First-principles data

Task: estimate the HSE06+D3 result for C6H6S6 in P21/c (+2.4% uniaxial strain along [010]).
Answer: volume 14 A^3/atom
In experiments on unstrained C6H6S6 (P21/c), the volume is 13.81 Å³/atom (293 K, diffraction).

Task: estimate the r2SCAN meta-GGA result for LaYIr2Zn in Pmmn (at 3 GPa).
Answer: longest center-to-vertex distance in the Ir coordination polyhedron 3.069 angstrom and dilatation ΔV/V -2.395 %

Task: estimate the DFT (PBEsol) result for KAlO2 (potassium aluminate) in Pbca ((001) in-plane biaxial strain of +1.6%, no out-of-plane cell relaxation) (remark: doubtful).
Answer: hole eff. mass (directional harmonic avg.) 3.985 m_0

Task: estimate the TM result for titanium tantalum nickel silicide (TiTaNiSi5) in P4/mmm.
Answer: calculated energy band gap 0.0 eV

Task: estimate the r2SCAN meta-GGA result for intermetallic Ti3Ni2Zn in P4/mmm.
Answer: DOS near E_F (about ±0.2 eV) 1.252 states/eV per atom

Q: What does DFT (PBEsol) give for intermetallic UMo2 in Cmcm?
A: The lowest optical-branch frequency at the BZ center (negative for an imaginary mode) is 21.60 cm^-1.

Q: What does SevenNet-0 (machine-learned potential) give for YGaB2O6 in R-3?
A: The G_VRH is 64.17 GPa, the Young's modulus (Voigt–Reuss–Hill average) is 168.2 GPa, the elastic stiffness coefficient c11 is 294.8 GPa, the elastic stiffness coefficient c12 is 121.8 GPa, the elastic stiffness coefficient c13 is 91.77 GPa and the elastic stiffness coefficient c33 is 182.5 GPa.

Task: estimate the PET-OMat-S (machine-learned potential) result for nickel indium tin antimonide (Ni4InSn2Sb) in I4/mmm.
Answer: volume 18 A^3/atom

Task: estimate the PET-OMAD-S (machine-learned potential) result for cadmium silver bismuth antimonide (Cd4Ag4Bi3Sb) in I4mm.
Answer: formation energy per atom 0.0 eV per atom

Task: estimate the DFT (PBEsol) result for Al4NP2Sb in P3m1.
Answer: volume 20 A^3/atom

Q: What does DFT (PBEsol) give for CsO2Cl in Cmcm (under biaxial strain of -1.5% in the (100) plane)?
A: The calculated energy band gap is 2.2 eV.

Task: estimate the sX-LDA result for Pb7STe6 in C2/m (under biaxial strain of +1% in the (001) plane).
Answer: calculated energy band gap 0.8 eV